DFT results

orthorhombic CsRb4ICl4 in Imm2 by hybrid DFT (HSE06) -> calculated band gap E_g 5.04 eV
monoclinic indium niobate by AM05 -> calculated band gap E_g 3.23 eV
rhombohedral Na3InI6 in R-3 by DFT-PBEsol -> calculated band gap E_g 1.62 eV
orthorhombic BeCd4Se3Te2 in Imm2, constrained to the BeZn4Se3Te2 lattice by DD-r²SCANH -> calculated band gap E_g 2.29 eV
orthorhombic AuSi in Pnma by DFT (LDA) -> calculated band gap E_g 0.00 eV
orthorhombic gallium vanadate in Cmcm by DD-RSH-CAM -> calculated band gap E_g 6.42 eV
orthorhombic Hf3Ti3MoW2Cu3 in Imm2 by hybrid DFT (HSE06) -> calculated band gap E_g 0.00 eV
tetragonal IrPt2Pd in P4/mmm by hybrid DFT (HSE06) -> calculated band gap E_g 0.00 eV
monoclinic Mg10GdY in C2/m by PBEsol+U -> calculated band gap E_g 0.00 eV
alpha-PbO2-type tin dioxide in Pbcn by hybrid DFT (HSE06) -> calculated band gap E_g 3.14 eV; vs experimental value: SnO2 (Pbcn): band gap = 3.74 eV (film, optical transmission)
orthorhombic AgNCO in Cmcm, +1.6% biaxial strain parallel to (010) by r²SCAN+D3(BJ) -> calculated band gap E_g 2.31 eV; vs experimental value: unstrained AgNCO (Cmcm): optical gap = 4.0 eV (optical)
trigonal Nb2MoRu9 in P-3m1 by PBEsol+DMFT -> calculated band gap E_g 0.00 eV
hexagonal TiSi2C3 in P63mc, +1% [0001] uniaxial strain by DFT (LDA) -> calculated band gap E_g 1.09 eV
Ge4SnSSe4 in R3m by DFT-PBEsol -> calculated band gap E_g 0.31 eV
rhombohedral Ti3S3Se2Te in R3, under an applied pressure of 1 GPa by rVV10 -> calculated band gap E_g 0.00 eV
C15b HfNi5 by DFT (r2SCAN) -> calculated band gap E_g 0.00 eV